When half-Heusler NiZrGe is calculated with HSE06, the atomic volume is 16.6 Å^3/atom.

When RbLiS in Pnma is calculated with r2SCAN, the atomic volume is 26.7 Å^3/atom. As measured, RbLiS (P4/nmm) has a volume of 23.67 Å³/atom (diffraction).

We ran r2SCAN+rVV10 on K2Li2SrP2 in R-3m and found that its atomic volume is 24.7 Å^3/atom.

When GaBF4 in Pbcn is calculated with r2SCAN+rVV10, the atomic volume is 13.7 Å^3/atom.

When trigonal Lu₂S in P3̄m1 is calculated with r2SCAN, the atomic volume is 23.5 Å^3/atom.

We ran PBEsol on hexagonal SnZrS₂ in P6₃/mmc and found that its atomic volume is 22.9 Å^3/atom.

We ran r2SCAN+rVV10 on rhombohedral Ir₂Sn₃Te₃ in R3̄ and found that its atomic volume is 25.8 Å^3/atom.

We ran PBEsol on Li2AlSb in F-43m and found that its atomic volume is 19.9 Å^3/atom.

We ran r2SCAN on tetragonal In₂YbSr₂H₂ in I4/mmm and found that its atomic volume is 24.4 Å^3/atom.

We ran r2SCAN on monoclinic Pb₂SiO₄ in Cm and found that its atomic volume is 19.6 Å^3/atom. Experiment gives Pb2SiO4 (C2) a volume of 16.01 Å³/atom (diffraction).

We ran r2SCAN on cubic AgSb₂ in Pa3̄ and found that its atomic volume is 25.8 Å^3/atom.

When calcite CaCO3 in R-3c is calculated with HSE06, the atomic volume is 12.4 Å^3/atom. When it is measured, the volume is 12.27 Å³/atom (diffraction).